Simulation summary

Br3Hg2Te [P21/c] was studied in HSE, where its computed minimum direct band gap equals 2.73 eV, its computed energy gap including spin-orbit interaction equals 2.62 eV and its computed direct band gap with SOC equals 2.65 eV. Measurements on it find a band gap of 2.03 eV (optical absorption edge).